Ba2MgSeO6 (Fm-3m, #225), +2.4% (001) biaxial strain by HSE → calculated lowest direct band-gap energy E_dir 2.430 eV, median optical transition energy 11.08 eV
C3S2 (tricarbon disulfide) (Cmce, #64), +4.5% [100]/[010] shear strain by r2SCAN+D4 → calculated lowest direct band-gap energy E_dir 2.374 eV
LiCuHgSiS4 (I-4, #82) by HSE → calculated lowest direct band-gap energy E_dir 2.228 eV
Ba4Ga6O12S (I-43m, #217), same cell size and shape as Sr4Ga6O12S by DD-r2SCANH → calculated lowest direct band-gap energy E_dir 4.968 eV, median optical transition energy 12.16 eV
Br (elemental bromine) (I4/m, #87) by HSE06+D3 → calculated lowest direct band-gap energy E_dir 2.908 eV
Ba4PbSeI2 (P2/m, #10) by HSE → calculated lowest direct band-gap energy E_dir 0.240 eV
CdIn2S4 (R-3m) by HLE16 → calculated lowest direct band-gap energy E_dir 1.758 eV [experimental value: CdIn2S4 (Fd-3m): smallest direct gap 2.5 eV (300 K, reflectivity)]
SnAl2O4 (tin aluminum oxide) (Cmcm, #63) by HSE → calculated lowest direct band-gap energy E_dir 2.677 eV
ZnGeO3 (zinc metagermanate) (R-3c, #167), same cell size and shape as ZnSnO3 by HSE → calculated lowest direct band-gap energy E_dir 1.635 eV, hole eff. mass (directional harmonic avg.) 3.509 m₀
monoclinic barium bismuth oxide (C2/m, #12) by HISS → calculated lowest direct band-gap energy E_dir 2.658 eV
BaNb2O6 (barium metaniobate) (Pmma, #51), +1.2% (001) biaxial strain by HSE → calculated lowest direct band-gap energy E_dir 3.769 eV [experimental value: unstrained BaNb2O6 (C2221): band gap 3.84 eV (powder, diffuse reflectance)]
RbAgC2 (P4/mmm) by LDA → calculated lowest direct band-gap energy E_dir 2.347 eV
Pb2SnZr3O9 (Cmmm) by evGW@r2SCAN → calculated lowest direct band-gap energy E_dir 2.851 eV, median optical transition energy 6.585 eV
Cs2SiF6 (cesium silicofluoride) (Fm-3m, #225) by GW (G0W0@PBE) → calculated lowest direct band-gap energy E_dir 11.03 eV
C16H22O8 (P-1, #2) by HSE06+D3(BJ) → calculated lowest direct band-gap energy E_dir 3.969 eV
AgAuZnSiSe4 (I-4) by GW (G0W0@HSE06) → calculated lowest direct band-gap energy E_dir 1.204 eV
CuGaSi2O6 (R3), at 10 GPa by B3PW91 → calculated lowest direct band-gap energy E_dir 3.337 eV
MgInF5 (Immm) by GGA-PBEsol → calculated lowest direct band-gap energy E_dir 4.280 eV
ordered In0.6Al0.4Sb0.6As0.4 (Cm, #8), at 0.5 GPa by PBE0 → calculated lowest direct band-gap energy E_dir 1.439 eV
ordered PbS0.2Se0.8 (C2/m, #12), -1% (001) biaxial strain by GGA-PBEsol → calculated lowest direct band-gap energy E_dir 0.296 eV
Ag2AlBiO4 (silver aluminum bismuth oxide) (P2/m, #10) by SCAN → calculated lowest direct band-gap energy E_dir 1.991 eV
BaSrCa2Bi2O (I4mm, #107) by r²SCAN → calculated lowest direct band-gap energy E_dir 0.964 eV
CaMn2O5 (calcium manganese oxide) (Pmmn, #59), +3% strain along the [001] axis, no transverse cell relaxation by GGA-PBEsol → calculated lowest direct band-gap energy E_dir 0.622 eV
CdO (Fm-3m), -1% biaxial strain in the (001) plane by HSE → calculated lowest direct band-gap energy E_dir 2.280 eV, strain energy per atom 1.720 meV atom⁻¹, mean in-plane normal stress in the tension-positive convention -2.168 GPa [experimental value: unstrained CdO (Fm-3m): smallest direct gap 2.28 eV]